First-principles data

Crystal, Space group, Functional, Remark, V/N [Å³ per atom], measured
pyrochlore lutetium pyrogermanate, -, MACE-MPA-0 (machine-learned potential), -, 11.0, Lu2Ge2O7 (P41212): volume = 12.43 Å³/atom (diffraction)
LuAlH5F, I4mm, PBEsol+D3(BJ), -, 13.5, -
scheelite-type lutetium orthovanadate, I41/a, PBEsol, -, 11.2, "LuVO4 (I41/amd): volume = 12.80 Å³/atom (298 K, diffraction)"
Sc6RuP2, P-62m, r2SCAN+rVV10+SOC, -, 19.1, -
Ni3AgC, Pm-3m, PBEsol, -, 10.8, -
Cu3Au-type MnPt3, -, r2SCAN, -, 14.9, volume = 14.83 Å³/atom (diffraction)
YPt3As, I4mm, r2SCAN, -, 18.3, -
BaAs3, C2/m, r2SCAN, -, 28.0, -
LaGa4Al, Cmcm, r2SCAN, -, 20.2, -
IrRh2Ni5, I4/mmm, MACE-MPA-0 (machine-learned potential), -, 12.4, -
Mg3CdS3Se, Pmmm, PBEsol, -, 18.7, -
NaLiBe2P2, P-3m1, MS1, -, 15.4, -
Ni9Ga3BC2, P-3m1, PET-OMat-S (machine-learned potential), -, 10.9, -
Sr2Mn4SiGe3, Amm2, SevenNet-l3i5 (machine-learned potential), doubtful: it relaxed to a cell whose proportions differ from the given one's by over 8%, 18.9, -
Ca4CuAg3Te4F4, I-42m, PET-MAD-S 1.6+D3(BJ) (machine-learned potential), -, 20.1, -
V4Pd3AuNi16, P-43m, PBEsol, -, 11.5, -
Mn3B4, Immm, PET-OMat-S (machine-learned potential), -, 7.9, volume = 8.24 Å³/atom (diffraction)
RbScTe2, P63/mmc, r2SCAN, -, 34.3, -
Cu4Cd2Ge2SeSTe6, Cm, HSE06, -, 26.9, -
MoRu3, Cmcm, PET-OMAD-S (machine-learned potential), -, 13.8, -
Ta3NbS10, P1, PBEsol, -, 20.4, -
Sc2ZrPd, P4/mmm, SevenNet-0 (machine-learned potential), doubtful: it relaxed to a cell whose proportions differ from the given one's by over 8%, 21.2, -
Y2AlN3, C2/m, PBEsol, -, 12.5, -
Hf2TiO6, P42/mnm, MACE-MPA-0 (machine-learned potential), -, 12.0, -